Computed values

| formula | symmetry | case | measured | theory | remark | calculated band gap E_g [eV] |
|---|---|---|---|---|---|---|
| InClBr2 | C2, #5 | freestanding sheet, 3-layer slab | - | HSEsol | - | 4.07 |
| AgSeSTaO7 | Ama2, #40 | - | - | rev-vdW-DF2 | - | 2.30 |
| Y2TeS | R3m | (11-20) surface, 7.9 Å film | - | r2SCAN | - | 0.00 |
| Pd3Ni | - | (0001) film, about 9 Å thick, with Pt for the outermost Pd | - | PBEsol+DMFT | - | 0.00 |
| Hf-Pd-Au compound Hf2Pd2Au | - | film with its surfaces parallel to the (001) planes, around 10 Å in thickness, indices relative to the ordered structure's axes | - | HSE06 | - | 0.00 |
| Cd2Zn4STeSe4 | Cm | - | - | r2SCAN | - | 1.12 |
| SrMnTeO6 | P312 | - | - | HSE06 | - | 4.02 |
| Ba4Ag2O (barium silver oxide) | P21/m, #11 | - | - | HSE06 | - | 0.00 |
| Ga2Cs2AsPO | Cm, #8 | - | - | r2SCANh | - | 1.94 |
| (100)-oriented ordered Rb0.8K0.2F surface | I4/mmm, #139 | 3.9 Å thick | - | HSE06 | - | 6.28 |
| Cr-Pt-Ni compound CrPtNi3 | C2/m, #12 | - | - | r2SCAN+rVV10 | - | 0.00 |
| Ta-V-Mo compound Ta2VMo3 | P4/mmm, #123 | (101) face, 11.9 Å thick | - | HSE06 | - | 0.00 |
| MgZn2HgSe2Te2 | Pm | - | - | HSE06 | - | 1.43 |
| Cr-Ru compound Cr8Ru | I4/mmm, #139 | (110) face, 18.1 Å thick | - | HSE12 | - | 0.00 |
| orthorhombic gadolinium chromite | - | - | band gap = 3.21 eV (powder, UV-Vis diffuse reflectance) | HSE06 | not the ground state | 3.99 |
| ordered PtI0.75Br2.25 | P1, #1 | - | - | HSE06 | - | 1.52 |
| (100)-oriented beta-rubidium silanide surface | - | 13.8 Å thick | - | HSE06 | - | 3.29 |
| (010)-oriented magnesium telluride surface | Pmmn, #59 | 14.0 Å thick | bulk MgTe (phase not stated): band gap = 3.49 eV | HISS+SOC | - | 3.39 |
| Cr-Ir-Pd compound CrIr2Pd | R-3m, #166 | (11-20) face, 6.7 Å thick | - | HSE06 | - | 0.00 |
| antimony arsenide | Imm2, #44 | - | SbAs (R3m): band gap = 0 eV (metallic, no gap) | N12-SX | - | 0.00 |
| Co5WSi4 | P4/mmm | - | - | PBEsol+DMFT | - | 0.00 |
| Sc-Cu-Sn compound Sc2Cu2Sn | P4/mbm, #127 | (101) face, 7.8 Å thick | - | HSE12s | - | 0.00 |
| platinum ditelluride | C2/m, #12 | freestanding sheet, 1 layer thick | PtTe2 (layered 1T, P-3m1): band gap = 0.5 eV (monolayer, scanning tunneling spectroscopy) | HSE06+D3(BJ) | - | 1.05 |
| Mg-Y-Co compound Mg3Y2Co2 | Cmmm, #65 | (100) face, 9.3 Å thick | - | HSE06 | - | 0.00 |